DFT results

r2SCAN+D3(BJ) predicts that C17H22O5S (P1) (under 6 GPa) (remark: doubtful: the cell isn't fully relaxed) has a mean electron mass of 8.71 electron masses. r2SCAN gives K2LiAg3V2O8 (P-4) a lattice constant a of 5.642 Å, a lattice constant c of 7.350 Å, a density of 4.533 g/cm³, a mean distance to the nearest neighbour of 1.984 Å, a shortest distance from Ag to its first shell of neighbours of 2.263 Å and a longest distance from Ag to its first shell of neighbours of 2.335 Å. PET-OMAD-S (machine-learned potential) gives MoNb2Ta2P5 (P-6m2) (P-6m2 configuration, 0% heteroatomic pairs) an energy relative to the P-6m2 order with 13% unlike pairs of -1.218 meV/atom. HSE06 predicts that CoPtPdCu (F-43m) has a theoretical band gap of 0.0 eV. r2SCAN+D3(BJ) predicts that cytosine monohydrate (C4H7N3O2) (P21/c) has a theoretical smallest direct gap of 3.535 eV. N12 predicts that AlAgY (Imm2) has a theoretical band gap of 0.0 eV. SevenNet-0 (machine-learned potential) gives Li2Na2SeTe (P4mm) a bulk modulus of 24 GPa. M06-2X predicts that ZrSeTe (I212121) (uniaxial strain ∥ [010]: +0.5%) has an onset of strong absorption (10 per μm) of 4.252 eV, a reflectance at 589 nm of 15.99 %, a refractive index at 589 nm of 2.333, an extinction coefficient at 589 nm of 0.000, a refractive index at 193 nm of 2.165 and an extinction coefficient at 193 nm of 1.651. r2SCAN gives Pd4RuTa (F-43m) a density of states within about 0.2 eV of the Fermi level of 0.639 states/eV per atom, a spin polarisation near the Fermi level of -11.77 %, a shear modulus (Hill average) of 82.71 GPa, a Young's modulus (Hill average) of 218.9 GPa, an elastic constant C11 of 307.4 GPa and an elastic constant C12 of 156.4 GPa. Experimentally, CHN (phase I (tetragonal, high-temperature), I4mm) at ambient pressure has a = 4.63, c = 4.34 Å (diffraction). HSE06+D3 predicts that tetragonal CHN (I4mm) (at 0.5 GPa) (remark: doubtful: two programs disagree under rVV10) has a lattice constant a of 4.285 Å. PBEsol predicts that BaIn4As2 (R-3m) has an energy of formation of -0.2 eV per atom. HSE06+D3(BJ) gives C2H2BClF3N (P-1) a theoretical smallest direct gap of 6.441 eV. LDA gives Sn2Zn3Se2Te3 (C2/m) a density of states within about 0.2 eV of the Fermi level of 0.242 states/eV per atom. HSE12 gives AlIrNbLi (F-43m) a theoretical smallest direct gap of 1.809 eV and a hole mass (harmonic mean over directions) of 0.266 m_e. SevenNet-l3i5 (machine-learned potential) gives Sc2NO (R-3m) a bulk modulus of 172 GPa. PET-OMAD-S (machine-learned potential) gives Ta3ZrGe2 (Fmm2) a lowest optical phonon at the zone centre (negative if imaginary) of 90.76 cm⁻¹. PBEsol gives AuKF4 (P4/mmm) a density of states within about 0.2 eV of the Fermi level of 0.163 states/eV per atom. mBEEF gives Al3PtIrMo3 (P3) (P3 configuration, 58% heteroatomic pairs) a density of states within about 0.4 eV of the Fermi level of 0.743 states/eV per atom. SevenNet-l3i5 (machine-learned potential) predicts that PbNa2F2I4 (I4/mmm) has an energy of formation of -1.2 eV per atom. PBEsol predicts that WLaSr2O6 (C2/m) (+1% (001) biaxial strain) has a volume of 15 Å³ per atom. In experiments on VI3 (R-3), the saturation moment per atom is 0.3 μB (magnetization). LDA gives VI3 (C2/m) a net moment of 0.5 μB per atom. LAK gives Zn3CdO4 (Cm) (at the lattice parameters of MgZn3O4) a mean electron mass of 0.19 electron masses. PBEsol predicts that CoPt2Nb (P4/mmm) has an elastic constant C13 of 200.3 GPa, an elastic constant C33 of 421.5 GPa, an elastic constant C44 of 153.2 GPa, a Poisson's ratio (Hill average) of 0.287, a longitudinal speed of sound in a polycrystal of 5.383 km/s and a transverse speed of sound in a polycrystal of 2.944 km/s. PET-OMat-S (machine-learned potential) predicts that NbTi2Sb (P4/mmm) has an elastic constant C44 of 55.39 GPa, a Poisson's ratio (Hill average) of 0.306, a longitudinal speed of sound in a polycrystal of 5.303 km/s, a transverse speed of sound in a polycrystal of 2.805 km/s and an elastic Debye temperature of 354.4 K.